Computed values

r2SCAN0+SOC predicts that RbZnP (P-6m2) has a calculated smallest direct gap of 2.289 eV.
r2SCAN+rVV10 predicts that ScInTe3 (Cmc21) (-4.5% uniaxial strain along [100]) has a calculated smallest direct gap of 0.689 eV.
rMS-RPBEl predicts that W2Mo2S2Te5Se (Cm) (+3% equibiaxial strain in (001)) has a calculated smallest direct gap of 1.015 eV.
Experimentally, unstrained SiC (cubic, F-43m) has a smallest direct gap of 6.0 eV (300 K). r2SCAN+D3(BJ) gives 21H-SiC (P3m1) (-1.5% equibiaxial strain in (0001)) a calculated smallest direct gap of 3.122 eV.
DFT (PBEsol) gives CsInTe2 (Ama2) a calculated smallest direct gap of 1.322 eV.
HSE06 hybrid DFT predicts that InAl3As3Bi (Amm2) has a calculated smallest direct gap of 0.704 eV and a hole mass (harmonic mean over directions) of 0.163 m_e.
GLLB-SC predicts that Al2TeS4 (C2/m) ([010]–[100] shear strain: +4.5%) has a calculated smallest direct gap of 2.872 eV.
HSE06 hybrid DFT gives W2SSe3 (Pmm2) a calculated smallest direct gap of 1.465 eV.
HSE06 hybrid DFT predicts that InAl5P5Sb (Cm) has a calculated smallest direct gap of 1.506 eV.
HSE06+D3 gives B2S2O9 (C2) (at a pressure of 3 GPa) a calculated smallest direct gap of 9.781 eV and a hole mass (harmonic mean over directions) of 2.245 m_e.
r2SCAN0 gives Bi2O2Se (I4/mmm) (+1.5% uniaxial deformation along [100]) a calculated smallest direct gap of 2.952 eV, an energy relative to the unstrained cell of 1.751 meV/atom and a uniaxial stress, positive in tension of 2.071 GPa.
evGW0@r2SCAN predicts that Cs2KHS2O8 (C2/m) (cell parameters taken from Cs2KHSe2O8) has a calculated smallest direct gap of 8.320 eV.
In experiments on TaO2 (P42/mnm), the band gap is 0.3 eV (film, spectroscopic ellipsometry). r2SCAN meta-GGA predicts that TaO2 (I4_1/a) ([110]–[001] shear strain: +3%) has a calculated smallest direct gap of 0.841 eV.
MVS predicts that TiSn3S8 (P3m1) (-1% uniaxial deformation along [1-100]) has a calculated smallest direct gap of 0.860 eV.
optB88-vdW gives Ag2SiSeTe2 (Cmc21) a calculated smallest direct gap of 0.647 eV.
HSE06 hybrid DFT gives GeBi2Sb2Te7 (P-3m1) a calculated smallest direct gap of 0.748 eV and a hole mass (harmonic mean over directions) of 0.128 m_e.
Measurements on unstrained AgGaSe2 (I-42d) find a band gap of 1.8 eV (powder, optical band gap). HSE06 hybrid DFT predicts that AgGaSe2 (P3m1) (cell parameters taken from AgGaS2) has a calculated smallest direct gap of 1.401 eV.
PBEsol+D3 gives tetragonal CHN a calculated smallest direct gap of 7.288 eV.
HSE06 hybrid DFT predicts that MgLi2SnS4 (I-42m) has a calculated smallest direct gap of 3.431 eV.
HSE06 hybrid DFT predicts that CdHfF6 (R-3) (cell parameters taken from CoHfF6) has a calculated smallest direct gap of 8.410 eV.
WC gives Ba2PbS3 (P-3m1) a calculated smallest direct gap of 1.885 eV.
HSE06 hybrid DFT predicts that Hf2ZrTiO8 (C2/m) (+0.5% equibiaxial strain in (001)) has a calculated smallest direct gap of 4.151 eV, a hole mass (harmonic mean over directions) of 2.029 m_e, an energy relative to the unstrained cell of 0.536 meV/atom and a mean in-plane stress, positive in tension of 1.660 GPa.
DD-r2SCANH predicts that Y2InGaC2O2 (P3m1) has a calculated smallest direct gap of 2.539 eV.
TPSS predicts that Ba6MoWO12 (R-3) (+2% equibiaxial strain in (10-10)) has a calculated smallest direct gap of 2.781 eV.